Computed values

NaLi3(BF4)4 (P2/m) / PBEsol (remark: without LO-TO splitting) / highest-frequency Γ mode without LO–TO splitting 1147 1/cm
half-Heusler TiIrAs, temperature: 300 / Boltzmann equation in r2SCAN / r²SCAN-calculated mean κph at 300 K 25.1 W/(m·K)
YAg4In (F-43m) / r2SCAN / E_f -0.25 eV per atom
La3Mg2Si4B6 (Amm2) / r2SCAN / E_f -0.59 eV per atom
Ru2MnGe (Fm-3m) / r2SCAN / largest atom-resolved magnetic moment 3.37 μB / magnetization 0.00 T / unsigned degree of spin polarisation at EF 0.0 % / energy by which FM order is favored over the best competing order -77 meV per magnetic atom; vs lab value: ordered moment = 3.8 μB (for Mn, neutron diffraction)
CaZn2AsP (Pnma) / r2SCAN / net magnetization 0.00 μB per atom
wurtzite zinc(II) sulfide, temperature: 900, doping: 20 / scattering in proportion to the density of states in r2SCAN / Seebeck coefficient at 900 K and an electron concentration of 10²⁰ cm⁻³ with a scattering rate proportional to the density of states -44 μV K⁻¹ / Seebeck coefficient α at 900 K for 10²⁰ cm⁻³ hole doping with relaxation time τ ∝ 1/DOS 282 μV K⁻¹
alpha-sodium thiophosphate / r2SCAN / theoretical density 2.22 g/cc / decomposition energy ΔEd (compound minus competing phases) -46 meV/atom / cohesive energy (E_coh) 3.36 eV per atom; vs lab value: Na3PS4 (cubic, I-43m): density = 2.2 g/cm³ (approximate value)
zinc-blende Ge0.5Si0.5 / r2SCAN+rVV10 / frequency of the lowest Γ-point optical mode 418 1/cm / max. Gamma-point phonon frequency (incl. LO/TO splitting) 418 1/cm
Pb2ZrS4 (I4/mmm) / derived from perturbation theory for the dielectric response (r2SCAN) / largest principal refractive index 3.42 / max. principal BEC of Zr 7.76 e
La2Ni2I (P-6m2) / PBEsol / net magnetization 0.00 μB per atom
MgPd2Sn2 (P-3m1), wavelength: 633, thickness: 10 / r2SCAN, from the optical spectrum / ωp,intra 4.84 eV
La2Th (R-3m) / r2SCAN / E_f 0.01 eV per atom
anti-CdI2-type dititanium oxide (P-3m1), compare: structure / RPBE / V0 (RPBE) 12.60 A^3/atom / ΔEf (RPBE) -1.667 eV per atom
Cd2B2O5 (P-1) / r2SCAN / average electron effective mass 0.44 mₑ
LiScSe2 (I4_1/amd) / r2SCAN / E_f -1.80 eV per atom